crystal  symmetry  case  experiment  theory  remark  result
ScYAl2O6  P-3m1, No. 164  (0001) plane strained biaxially by -3%, remaining dimensions unchanged  -  GGA-PBE  -  m_h* (harmonic average over directions) 1.171 m_e; strain energy E_s 28.16 meV per atom; half-trace of the in-plane stress tensor (compression negative) -13.90 GPa
FeMg3S8  R-3, No. 148  (11-20) plane strained biaxially by -4.5%, remaining dimensions unchanged  -  GGA-PBEsol  doubtful: the gap is so narrow that the bands may be inverted  electron effective mass 1.63 m_e
Pb3ZrTi2O9  Cmmm  -  -  HSE  -  calculated VBM–CBM gap 3.24 eV
Pb6OTe5  C2/m, No. 12  -  -  GGA-PBE  -  volume per atom 33.1 Å³/atom
MgZn3O4  P3m1  -  -  GGA-PBEsol  -  unit-cell edge length a 3.251 angstrom; unit cell dimension c 20.73 angstrom; mass density 4.978 g/cm^3; average nearest-neighbor distance 1.973 angstrom; minimum first-shell distance around Zn 1.974 angstrom; maximum first-shell Zn–neighbour separation r_max 1.986 angstrom
Sr2VSnS6  P-3m1, No. 164  under 4.5 GPa pressure  -  PET-OMat-S (machine-learned potential)  -  volume per atom 21.4 Å³/atom
KCsClI  P4/mmm  at 2 GPa  -  HSE06@PBE  -  calculated VBM–CBM gap 5.06 eV
BC2N  P2221, No. 17  -  BC2N (phase not stated): band gap = 2.0 eV  GGA-PBEsol  -  calculated VBM–CBM gap 1.99 eV
ordered CdSe0.5Te0.5  P-3m1, No. 164  -  -  PET-MAD-S 1.6 (machine-learned potential)  -  volume per atom 25.5 Å³/atom
InAl2P3  P3m1  -  -  GW (G0W0 from LDA)  -  calculated VBM–CBM gap 1.82 eV
Sn3MoSe4Te4  P3m1, No. 156  -  -  LDA  -  calculated VBM–CBM gap 0.00 eV
KAs4O6I  P6/mmm  -  -  HSE06@PBE  -  calculated VBM–CBM gap 3.40 eV
Pb2BiNbO6  P4/mmm, No. 123  -  -  GGA-PBEsol  doubtful: it includes the strain energy of another functional's geometry  E_f -1.52 eV/atom
LiMgAlF6  P-31c  -  -  SevenNet-0 (machine-learned potential)  -  E_f -3.40 eV/atom
Ba2H3NO6  P-62m  +2.4% biaxial strain in the (0001) plane  unstrained Ba2H3NO6 (P-62m): size of the birefringence = 0.08 (at 589.6 nm, retardation in a polarizing microscope)  GGA-PBEsol  -  lowest ω_opt(Γ) (< 0 if imaginary) -41.66 cm-1; average electronic part of the relative permittivity 2.921; orientationally averaged refractive index in the long-wavelength limit 1.709; signed birefringence (n_ε − n_ω) -0.053
GeScSbS4  R3m, No. 160  -  -  r²SCAN  doubtful: it includes the strain energy of another functional's geometry  E_f -0.89 eV/atom
YTaO4  I-4m2  +1.6% biaxial strain in the (001) plane  unstrained YTaO4 (P2/c): volume = 12.22 Å³/atom (diffraction)  r²SCAN  -  volume per atom 14.9 Å³/atom
ordered Hf0.25Zr0.25Ti0.5O2  Pmm2, No. 25  -  -  r²SCAN  doubtful: it includes the strain energy of another functional's geometry  E_f -3.48 eV/atom
B2 TiCu  -  initialized in the P4/mmm phase  -  GGA-PBEsol  doubtful: the run may have ended in a false, metastable or unconverged electronic or spin state  net spin moment 0.00 μB/atom
Cd5Al3  Amm2, No. 38  (001) plane strained biaxially by -1.5%, remaining dimensions unchanged  -  GGA-PBEsol  doubtful  strain energy E_s 5.612 meV per atom
Pb3Hf2NbO9  P4/mmm, No. 123  -  -  GGA-PBE  -  calculated VBM–CBM gap 0.00 eV
BiGe2SbS5  -  2D sheet, fixed InGe2SbS5 cell  -  GGA-PBE  doubtful  ionization energy 5.57 eV
HfZr2S3Se3  P3m1, No. 156  under uniaxial strain of -3% in the [11-20] direction  -  r2SCAN+D3(BJ)  -  calculated VBM–CBM gap 0.54 eV
delta-CsPbI3  -  -  -  PET-MAD-S 1.6 (machine-learned potential)  -  energy per atom referenced to the Pm-3m structure -43.09 meV per atom
ordered Ta0.5Nb0.5N  P-6m2, No. 187  ε = +4.5% along [11-20], all other strain components zero  -  GGA-PBEsol  -  average nearest-neighbor distance 2.217 angstrom; minimum first-shell distance around Ta 2.212 angstrom; maximum first-shell Ta–neighbour separation r_max 2.260 angstrom
ordered Cd0.5Zn0.5WO4  P2, No. 3  ε = +3% along [010], all other strain components zero  -  HSE06@PBE  -  calculated VBM–CBM gap 4.66 eV
ordered Hf0.5Zr0.5Se2  P-3m1, No. 164  under biaxial strain of +1% in the (0001) plane  -  PBE+D3(BJ)  -  lowest ω_opt(Γ) (< 0 if imaginary) 26.15 cm-1
In2AlN2Sb  Pm  -  -  GGA-PBEsol  -  mean Sb-site bond distance (CN = 4) 2.975 angstrom
Eu2Ag2Ge3  Cmcm, No. 63  -  -  PBE+U  -  unit-cell edge length a 4.596 angstrom; lattice parameter b 19.50 angstrom; unit cell dimension c 7.251 angstrom
MgZn6Se7  R3m, No. 160  under biaxial strain of +1.6% in the (0001) plane  -  GGA-PBE  -  m_h* (harmonic average over directions) 0.292 m_e; strain energy E_s 3.885 meV per atom; half-trace of the in-plane stress tensor (compression negative) 1.702 GPa
Co2ZrSi2  I4/mmm, No. 139  under uniaxial strain of -1.5% in the [110] direction  -  LDA  -  volume per atom 12.7 Å³/atom
Ga3B3N5As  P3m1, No. 156  under biaxial strain of -1.6% in the (0001) plane  -  LDA  doubtful  electronic density of states near the Fermi level (within about 0.4 eV) 0.115 states/eV per atom